Simulation summary

Formula; Symmetry; System; Method; Remark; Result; experiment
ordered Nb2WSi1.5Ge0.5; Immm; -; PET-MAD-S 1.6 (machine-learned potential); -; V/N 15 Å^3/atom; -
AuS2TaO7; Cmcm; -; rev-vdW-DF2; -; formation energy -1.5 eV per atom; -
Au2CuSn; Fm-3m; external pressure of 4 GPa; DFT (LDA); -; "DOS near EF (about ±0.2 eV) 0.269 states/eV per atom; mean magnitude of the group velocity on the Fermi surface 9.077 10⁵ m/s"; -
CoAuAgIn; F-43m; -; MACE-MPA-0 (machine-learned potential); not the ground state; formation energy 0.2 eV per atom; -
Rh3Zn2In; P4/mmm; -; DFT-HSE06; -; "second-order elastic constant C33 272.6 GPa; second-order elastic constant C44 104.0 GPa; Voigt-Reuss-Hill Poisson ratio ν_VRH 0.294; longitudinal wave velocity of the polycrystalline aggregate 5.270 km s⁻¹; transverse elastic wave velocity in the polycrystal 2.845 km s⁻¹; θD from the mean sound velocity 388.9 K"; -
ZrGeTe4; Cmc2_1; external pressure of 1.5 GPa; r2SCAN+rVV10; -; V/N 29 Å^3/atom; ZrGeTe4 (Cmc21) at ambient pressure: volume 29.04 Å³/atom (150 K, diffraction)
NbGe2O6; P-31m; -; PBEsol+DMFT; -; "largest long-lived d-shell local moment in the paramagnetic state 0.720 μ_B; max. instantaneous d moment 1.482 μ_B; quasiparticle mass renormalisation 2.533"; -
Pb3GeO5; P-43m; -; DFT-HSE06; -; formation energy -1.2 eV per atom; -
Ag2CuSbS4; I-42m; -; rMS-RPBEl; -; calculated electronic band gap 0.0 eV; -
WCu4; I4/m; -; PET-OMat-S (machine-learned potential); -; "polycrystalline shear modulus in the Voigt-Reuss-Hill approximation 33.26 GPa; Hill Young's modulus EH 93.65 GPa; second-order elastic constant C11 211.1 GPa; second-order elastic constant C12 150.0 GPa; second-order elastic constant C13 144.4 GPa; second-order elastic constant C33 227.2 GPa"; -
NaCaLaBr6; P3; cell parameters taken from NaPbLaBr6; DFT-PBEsol; -; calculated minimum vertical band gap 3.323 eV; -
Cu7In; Fm-3m; -; r2SCAN+SOC; -; V/N 13 Å^3/atom; -
strontium pyroborate (Sr2B2O5); Immm; -; DFT-r2SCAN; -; V/N 16 Å^3/atom; Sr2B2O5 (P21/c): volume 13.56 Å³/atom (diffraction)
MnPtGe; P6_3/mmc; -; DFT (LDA); -; V/N 14 Å^3/atom; -
FePtSe4; P21/c; on the lattice of FeNiSe4; PET-OMat-S (machine-learned potential); -; "polycrystalline shear modulus in the Voigt-Reuss-Hill approximation 72.58 GPa; Hill Young's modulus EH 188.8 GPa; Voigt-Reuss-Hill Poisson ratio ν_VRH 0.301; longitudinal wave velocity of the polycrystalline aggregate 5.226 km s⁻¹; transverse elastic wave velocity in the polycrystal 2.790 km s⁻¹; θD from the mean sound velocity 362.1 K"; -
Ti4MoSe8; C2/m; -; DFT-HSE06; -; calculated electronic band gap 0.0 eV; -